CuNiSb (#216) | MS2 | formation energy from the elements: -0.13 eV per atom
titanium disulfide (#29) | r²SCAN | formation energy from the elements: -1.32 eV per atom [experiment: TiS2 (P-3m1): formation enthalpy -1.406 eV/atom (powder, thermochemical tables of Kubaschewski et al.)]
HfMo2CN2 (#107) | optPBE-vdW | formation energy from the elements: -0.70 eV per atom
diphosphorus trisulfide (#2) | rVV10 | formation energy from the elements: -0.25 eV per atom [experiment: P2S3 (phase not stated): formation enthalpy -80 kJ/mol]
Pt4ZnGe2 (#123) | PBEsol | formation energy from the elements: -0.35 eV per atom
MgIn2GeN4 (#121) | LDA | formation energy from the elements: -0.52 eV per atom
Ba4Mg2PtAuSn4 (#44) | r²SCAN | formation energy from the elements: -0.69 eV per atom
Zr6MnFe2Rh3 (#65) | PBEsol (remark: doubtful: it relaxed to a cell whose proportions differ from the given one's by over 8%) | formation energy from the elements: -0.50 eV per atom
Y3Ag2 (#65) | LDA (remark: doubtful: it includes the strain energy of another functional's geometry) | formation energy from the elements: -0.18 eV per atom
ordered Ti0.5Zr0.5Se2 (#164) | r²SCAN (remark: doubtful: it includes the strain energy of another functional's geometry) | formation energy from the elements: -1.42 eV per atom
HfIr (P4/mmm) | HSE06 | formation energy from the elements: -1.01 eV per atom [experiment: HfIr (phase not stated): formation enthalpy -196.1 kJ/mol, or -1.016 eV/atom (crystal structure not reported)]
HfPdIn (#63) | MS0 (remark: doubtful: it includes the strain energy of another functional's geometry) | formation energy from the elements: -0.57 eV per atom
Cd3HgSe3Te (#156) | LDA | formation energy from the elements: -0.41 eV per atom
PtAg5 (#123) | PET-MAD-S 1.6 (machine-learned potential) | formation energy from the elements: 0.00 eV per atom
InAlPSb (#160) | HSE06 (remark: doubtful: it includes the strain energy of another functional's geometry) | formation energy from the elements: -0.25 eV per atom
In2Al4AsP3Sb2 (#5) | TPSS (remark: doubtful: it includes the strain energy of another functional's geometry) | formation energy from the elements: -0.30 eV per atom